Within HISS, AgBS2 (space group P21) is found to have a calculated E$_{g}$^dir of 2.590 eV and a directional harmonic mean hole mass ⟨1/m$_{h}$*⟩⁻¹ of 1.367 m₀.
ordered Si$_{0.5}$Ge$_{0.5}$(001) (space group P4$_{1}$22, No. 91) (slab thickness 6.9 Å, H-passivated) was studied in HISS, where its calculated E$_{g}$^dir equals 2.858 eV.
Pb$_{3}$SeTe$_{2}$(010) (space group Pmmn, No. 59) (12.7-Å-thick slab) was studied in HSE12, where its calculated E$_{g}$^dir equals 1.639 eV.
rock-salt strontium polonide was studied in rev-vdW-DF2, where its calculated E$_{g}$^dir equals 1.677 eV.
Within HSE06 hybrid DFT, the (010) surface of Cd5SSeTe3 (space group Cm) (4.4 Å film) is found to have a calculated E$_{g}$^dir of 2.818 eV.
Mg2Al2S2Se3 (space group P-3m1) was studied in r2SCAN+rVV10, where its calculated E$_{g}$^dir equals 2.117 eV.
Al$_{2}$GaIn$_{3}$N$_{6}$(100) (space group C2, No. 5) (9.9-Å-thick slab) was studied in HSE06 hybrid DFT, where its calculated E$_{g}$^dir equals 2.080 eV.
Within HSE12, the (100) surface of Cs5AuBr4 (space group I4/mmm) (10.2 Å film) is found to have a calculated E$_{g}$^dir of 3.507 eV.
GaSb (gallium(III) antimonide) (space group R-3m, No. 166) was studied in HSE06 hybrid DFT, where its calculated E$_{g}$^dir equals 0.696 eV. When GaSb (zincblende, F-43m) is measured, the band gap is 0.75 eV (300 K).
Within r2SCAN meta-GGA, Bi$_{2}$CaO$_{4}$(001) (space group C2/m, No. 12) (6.1-Å-thick slab) is found to have a calculated E$_{g}$^dir of 2.962 eV.
ordered Hg$_{0.2}$Zn$_{0.8}$Se$_{0.2}$Te$_{0.8}$ (space group Cm, No. 8) was studied in r2SCAN meta-GGA, where its calculated E$_{g}$^dir equals 0.928 eV.
Within DFT (PBEsol), Zn$_{3}$Cd$_{2}$MgS$_{6}$(10-10) (space group P31m, No. 157) (11.7-Å-thick slab) is found to have a calculated E$_{g}$^dir of 2.246 eV.
Within r2SCAN+rVV10+SOC, a two-dimensional crystal of ordered GeS$_{0.25}$Se$_{0.5}$Te$_{0.25}$ (space group Pm, No. 6) (1L) is found to have a calculated E$_{g}$^dir of 1.481 eV.
Within DFT-LDA, IrMgRbCl$_{6}$(11-20) (space group P312, No. 149) (12.5-Å-thick slab) is found to have a calculated E$_{g}$^dir of 0.786 eV.
Within HSE03, AlAuS$_{2}$(010) (space group P2/c, No. 13) (3.5-Å-thick slab) is found to have a calculated E$_{g}$^dir of 2.680 eV.
Within HSE12, a (11$\bar{2}$0)-oriented surface of K$_4$ZnSb$_2$ (space group R$\bar{3}$m) (8.9 Å thick film) is found to have a calculated E$_{g}$^dir of 1.028 eV.
Within HSE06 hybrid DFT, the (001) facet of RbO$_{3}$ (rubidium ozonide) (space group P2$_{1}$/c, No. 14) (7.4-Å-thick slab) is found to have a calculated E$_{g}$^dir of 1.387 eV.
A two-dimensional crystal of P (elemental phosphorus) (space group P-3m1, No. 164) (3 ML) was studied in DFT-LDA (remark: doubtful: the gap is so narrow that the bands may be crossed or inverted), where its calculated E$_{g}$^dir equals 1.455 eV. As measured, P (black phosphorus, monolayer, Cmce) has an optical gap of 1.75 eV (monolayer, photoluminescence).
chalcopyrite silver indium diselenide(110) (space group I-42d, No. 122) (4.3-Å-thick slab) was studied in WC, where its calculated E$_{g}$^dir equals 2.027 eV. In experiments on bulk AgInSe2 (I-42d), the band gap is 1.18 eV.
Within HSE06+D3(BJ), a two-dimensional crystal of Pt$_{3}$TeS$_{2}$Se$_{3}$ (space group Cm, No. 8) (2 ML) is found to have a calculated E$_{g}$^dir of 1.116 eV.
The (111) surface of Sc2CrH6 (space group Fm-3m) (3.7 Å film) was studied in r2SCAN meta-GGA, where its calculated E$_{g}$^dir equals 0.995 eV.
LuFrSe$_{2}$(11-20) (space group R-3m, No. 166) (6.2-Å-thick slab) was studied in r2SCAN+rVV10, where its calculated E$_{g}$^dir equals 1.843 eV.
The (11-20) surface of In4PAsSb2 (space group P3m1) (4.4 Å film) was studied in r2SCAN meta-GGA, where its calculated E$_{g}$^dir equals 1.858 eV.
Within DFT-LDA, CaP4 (space group P21/c) is found to have a calculated E$_{g}$^dir of 0.832 eV.
Within mBEEF, a two-dimensional crystal of Hf$_{3}$S$_{2}$SeTe$_{3}$ (space group R3, No. 146) (2 ML) is found to have a calculated E$_{g}$^dir of 0.844 eV.
The (100) facet of Mg$_{2}$C$_{3}$ (dimagnesium tricarbide) (space group C2/m, No. 12) (14.0-Å-thick slab) was studied in DFT-LDA, where its calculated E$_{g}$^dir equals 1.134 eV.
The (100) surface of MgHgSe2 (space group Pna21) (3.7 Å film) was studied in HSE06 hybrid DFT, where its calculated E$_{g}$^dir equals 2.646 eV.
ThNa$_{2}$F$_{6}$(11-20) (space group P-31m, No. 162) (8.4-Å-thick slab) was studied in HSE12+SOC, where its calculated E$_{g}$^dir equals 7.865 eV.
Within HSE06 hybrid DFT, MgCdZn2Te4 (space group R3m) is found to have a calculated E$_{g}$^dir of 1.811 eV.
Within HSE06 hybrid DFT, the (001) surface of FrAlPo2 (space group C2/c) (12.3 Å film) is found to have a calculated E$_{g}$^dir of 2.336 eV.
RhPoBr (space group C2/m, No. 12) was studied in HSE06+D3, where its calculated E$_{g}$^dir equals 1.445 eV.
The (100) surface of Ag2SnS2Se (space group Cmc21) (18.3 Å film) was studied in HSE06 hybrid DFT, where its calculated E$_{g}$^dir equals 1.551 eV.